Computed values

- Nb2Pd3 [I4/mmm]: r2SCAN plasma frequency 5.51 eV, RMS Fermi velocity 5.67 ×10⁵ m/s, λ × ρ0 9.91 ×10⁻¹⁶ Ω m², lowest Drude plasma frequency 4.29 eV, maximum plasma energy ħω_p 6.03 eV, ρλ along the most favorable axis 8.42 ×10⁻¹⁶ Ω m²
- Mg₄GaSi₃ [Pmm2]: r2SCAN plasma frequency 4.72 eV, RMS Fermi velocity 7.05 ×10⁵ m/s, λ × ρ0 16.8 ×10⁻¹⁶ Ω m², lowest Drude plasma frequency 3.88 eV, maximum plasma energy ħω_p 5.71 eV, ρλ along the most favorable axis 12.9 ×10⁻¹⁶ Ω m²
- Ti6IrSn [Amm2]: r2SCAN plasma frequency 1.63 eV, RMS Fermi velocity 1.45 ×10⁵ m/s, λ × ρ0 29.5 ×10⁻¹⁶ Ω m², lowest Drude plasma frequency 1.51 eV, maximum plasma energy ħω_p 1.77 eV, ρλ along the most favorable axis 24.0 ×10⁻¹⁶ Ω m²
- Co₂GaGe [P4/mmm]: r2SCAN plasma frequency 5.58 eV, RMS Fermi velocity 6.60 ×10⁵ m/s, λ × ρ0 10.8 ×10⁻¹⁶ Ω m², lowest Drude plasma frequency 5.58 eV, maximum plasma energy ħω_p 5.59 eV, ρλ along the most favorable axis 10.8 ×10⁻¹⁶ Ω m²
- Ag₄Au₄Ga [I4/mmm]: r2SCAN plasma frequency 6.92 eV, RMS Fermi velocity 10.8 ×10⁵ m/s, λ × ρ0 11.5 ×10⁻¹⁶ Ω m², lowest Drude plasma frequency 6.83 eV, maximum plasma energy ħω_p 7.09 eV, ρλ along the most favorable axis 10.3 ×10⁻¹⁶ Ω m²
- TiCrMnAl [F4̄3m]: r2SCAN plasma frequency 1.34 eV, RMS Fermi velocity 1.44 ×10⁵ m/s, λ × ρ0 42.6 ×10⁻¹⁶ Ω m², spin polarization of the current -79 %
- Ni2PdGe2 [Pm]: r2SCAN plasma frequency 4.29 eV, RMS Fermi velocity 4.70 ×10⁵ m/s, λ × ρ0 13.5 ×10⁻¹⁶ Ω m², lowest Drude plasma frequency 3.39 eV, maximum plasma energy ħω_p 5.07 eV, ρλ along the most favorable axis 10.6 ×10⁻¹⁶ Ω m²
- La4SnSe2S [Imma]: r²SCAN+rVV10 plasma frequency 2.94 eV, RMS Fermi velocity 4.90 ×10⁵ m/s, λ × ρ0 29.8 ×10⁻¹⁶ Ω m², lowest Drude plasma frequency 2.78 eV, maximum plasma energy ħω_p 3.16 eV, ρλ along the most favorable axis 25.7 ×10⁻¹⁶ Ω m²
- BaIrZn₂In [P4/mmm]: r2SCAN plasma frequency 2.97 eV, RMS Fermi velocity 4.24 ×10⁵ m/s, λ × ρ0 28.3 ×10⁻¹⁶ Ω m², lowest Drude plasma frequency 2.87 eV, maximum plasma energy ħω_p 3.02 eV, ρλ along the most favorable axis 25.7 ×10⁻¹⁶ Ω m²
- HfTiW [Imma]: r2SCAN plasma frequency 3.30 eV, RMS Fermi velocity 2.22 ×10⁵ m/s, λ × ρ0 10.9 ×10⁻¹⁶ Ω m², lowest Drude plasma frequency 2.96 eV, maximum plasma energy ħω_p 3.86 eV, ρλ along the most favorable axis 8.21 ×10⁻¹⁶ Ω m²
- Zr₃AlN [Cmcm]: r2SCAN plasma frequency 3.70 eV, RMS Fermi velocity 4.23 ×10⁵ m/s, λ × ρ0 16.0 ×10⁻¹⁶ Ω m², lowest Drude plasma frequency 1.79 eV, maximum plasma energy ħω_p 5.33 eV, ρλ along the most favorable axis 8.43 ×10⁻¹⁶ Ω m²
- Ta₂InB [P6₃/mmc]: r2SCAN plasma frequency 3.52 eV, RMS Fermi velocity 5.79 ×10⁵ m/s, λ × ρ0 24.7 ×10⁻¹⁶ Ω m², lowest Drude plasma frequency 3.50 eV, maximum plasma energy ħω_p 3.56 eV, ρλ along the most favorable axis 24.6 ×10⁻¹⁶ Ω m²
- Rb₃CaCe₃Se₈ [R3̄m]: r²SCAN+rVV10 plasma frequency 0.10 eV, RMS Fermi velocity 0.10 ×10⁵ m/s, λ × ρ0 512 ×10⁻¹⁶ Ω m², lowest Drude plasma frequency 0.01 eV, maximum plasma energy ħω_p 0.13 eV, ρλ along the most favorable axis 344 ×10⁻¹⁶ Ω m²
- Y₆Pt₁₃Al₄ [Im3̄m]: r2SCAN plasma frequency 2.79 eV, RMS Fermi velocity 4.55 ×10⁵ m/s, λ × ρ0 30.4 ×10⁻¹⁶ Ω m²
- La₂Cu₄GaAl₃ [P4̄m2]: r2SCAN plasma frequency 4.68 eV, RMS Fermi velocity 4.73 ×10⁵ m/s, λ × ρ0 11.7 ×10⁻¹⁶ Ω m², lowest Drude plasma frequency 3.94 eV, maximum plasma energy ħω_p 5.00 eV, ρλ along the most favorable axis 10.3 ×10⁻¹⁶ Ω m²
- Zr5NiSn3 [P63/mcm]: r2SCAN plasma frequency 2.89 eV, RMS Fermi velocity 2.77 ×10⁵ m/s, λ × ρ0 17.8 ×10⁻¹⁶ Ω m², lowest Drude plasma frequency 1.97 eV, maximum plasma energy ħω_p 4.15 eV, ρλ along the most favorable axis 9.50 ×10⁻¹⁶ Ω m²
- Fe₃Pd₄Cu₂ [C2/m]: r2SCAN plasma frequency 6.00 eV, RMS Fermi velocity 5.91 ×10⁵ m/s, λ × ρ0 9.91 ×10⁻¹⁶ Ω m², lowest Drude plasma frequency 5.35 eV, maximum plasma energy ħω_p 6.95 eV, ρλ along the most favorable axis 6.25 ×10⁻¹⁶ Ω m²
- Y₄AsTe₃ [I4/mmm]: r²SCAN+rVV10 plasma frequency 4.52 eV, RMS Fermi velocity 7.38 ×10⁵ m/s, λ × ρ0 18.6 ×10⁻¹⁶ Ω m², lowest Drude plasma frequency 2.64 eV, maximum plasma energy ħω_p 5.21 eV, ρλ along the most favorable axis 14.2 ×10⁻¹⁶ Ω m²
- CaPd2Al3 [P6/mmm]: r2SCAN plasma frequency 4.20 eV, RMS Fermi velocity 5.71 ×10⁵ m/s, λ × ρ0 17.9 ×10⁻¹⁶ Ω m², lowest Drude plasma frequency 3.49 eV, maximum plasma energy ħω_p 5.36 eV, ρλ along the most favorable axis 12.9 ×10⁻¹⁶ Ω m²
- TaNi2Pt [Cmcm]: r2SCAN plasma frequency 3.40 eV, RMS Fermi velocity 3.46 ×10⁵ m/s, λ × ρ0 16.9 ×10⁻¹⁶ Ω m², lowest Drude plasma frequency 2.90 eV, maximum plasma energy ħω_p 3.68 eV, ρλ along the most favorable axis 14.2 ×10⁻¹⁶ Ω m²
- Ca₃Mg₃In₂Ga [P6̄2m]: r2SCAN plasma frequency 4.06 eV, RMS Fermi velocity 5.35 ×10⁵ m/s, λ × ρ0 17.0 ×10⁻¹⁶ Ω m², lowest Drude plasma frequency 3.31 eV, maximum plasma energy ħω_p 5.25 eV, ρλ along the most favorable axis 11.5 ×10⁻¹⁶ Ω m²
- HfPt₅As [P4/mmm]: r2SCAN plasma frequency 2.69 eV, RMS Fermi velocity 3.50 ×10⁵ m/s, λ × ρ0 25.9 ×10⁻¹⁶ Ω m², lowest Drude plasma frequency 2.20 eV, maximum plasma energy ħω_p 2.91 eV, ρλ along the most favorable axis 23.0 ×10⁻¹⁶ Ω m²
- Hf₂ZrIr [P4/mmm]: r2SCAN plasma frequency 4.40 eV, RMS Fermi velocity 4.25 ×10⁵ m/s, λ × ρ0 11.6 ×10⁻¹⁶ Ω m², lowest Drude plasma frequency 4.16 eV, maximum plasma energy ħω_p 4.51 eV, ρλ along the most favorable axis 11.1 ×10⁻¹⁶ Ω m²
- YCu₃Rh₄O₁₂ [Im3̄]: r²SCAN+U plasma frequency 1.49 eV, RMS Fermi velocity 2.47 ×10⁵ m/s, λ × ρ0 57.5 ×10⁻¹⁶ Ω m², spin polarization of the current -100 %
- FePt2Cu2 [C2/m]: r2SCAN plasma frequency 5.43 eV, RMS Fermi velocity 6.12 ×10⁵ m/s, λ × ρ0 11.4 ×10⁻¹⁶ Ω m², lowest Drude plasma frequency 5.27 eV, maximum plasma energy ħω_p 5.55 eV, ρλ along the most favorable axis 10.3 ×10⁻¹⁶ Ω m²
- Nb [Im-3m]: r2SCAN plasma frequency 9.34 eV, RMS Fermi velocity 6.58 ×10⁵ m/s, λ × ρ0 3.96 ×10⁻¹⁶ Ω m² [observed: plasma energy 7.91 eV (from infrared Drude fit, optical), product of resistivity and mean free path 3.7 10⁻¹⁶ Ω m² (the empirical constant of Goodman and Kuhn)]
- WCoNi2 [Cmcm]: r2SCAN plasma frequency 2.54 eV, RMS Fermi velocity 2.68 ×10⁵ m/s, λ × ρ0 23.1 ×10⁻¹⁶ Ω m², lowest Drude plasma frequency 2.04 eV, maximum plasma energy ħω_p 3.14 eV, ρλ along the most favorable axis 16.1 ×10⁻¹⁶ Ω m²
- Pd₆CuAl₂ [P4₂/mnm]: r2SCAN plasma frequency 5.32 eV, RMS Fermi velocity 6.33 ×10⁵ m/s, λ × ρ0 11.7 ×10⁻¹⁶ Ω m², lowest Drude plasma frequency 5.14 eV, maximum plasma energy ħω_p 5.40 eV, ρλ along the most favorable axis 11.5 ×10⁻¹⁶ Ω m²
- Ca2RhPt3Sn4 [P-4m2]: r2SCAN plasma frequency 4.06 eV, RMS Fermi velocity 5.37 ×10⁵ m/s, λ × ρ0 17.8 ×10⁻¹⁶ Ω m², lowest Drude plasma frequency 2.07 eV, maximum plasma energy ħω_p 4.75 eV, ρλ along the most favorable axis 12.9 ×10⁻¹⁶ Ω m²
- Sr₃In₄Ga₂ [C2/m]: r2SCAN plasma frequency 2.64 eV, RMS Fermi velocity 4.80 ×10⁵ m/s, λ × ρ0 35.7 ×10⁻¹⁶ Ω m², lowest Drude plasma frequency 2.04 eV, maximum plasma energy ħω_p 3.33 eV, ρλ along the most favorable axis 22.2 ×10⁻¹⁶ Ω m²
- ScHf₂Pd₂ [P4/mbm]: r2SCAN plasma frequency 2.81 eV, RMS Fermi velocity 2.67 ×10⁵ m/s, λ × ρ0 17.5 ×10⁻¹⁶ Ω m², lowest Drude plasma frequency 2.46 eV, maximum plasma energy ħω_p 2.97 eV, ρλ along the most favorable axis 15.8 ×10⁻¹⁶ Ω m²
- Ti4Mo2C3S3 [C2/c]: r2SCAN plasma frequency 2.48 eV, RMS Fermi velocity 3.12 ×10⁵ m/s, λ × ρ0 26.2 ×10⁻¹⁶ Ω m², lowest Drude plasma frequency 2.06 eV, maximum plasma energy ħω_p 2.69 eV, ρλ along the most favorable axis 22.6 ×10⁻¹⁶ Ω m²